Calculated properties

We ran vdW-DF-cx on AlRu [P6₃/mmc] and found that its mean atomic volume is 13.9 Å^3/atom. Measurements on AlRu (Pm-3m) find a volume of 13.39 Å³/atom (diffraction).
When ScAg₂ [I4/mmm] is calculated with PBEsol, the E_form is -0.33 eV per atom.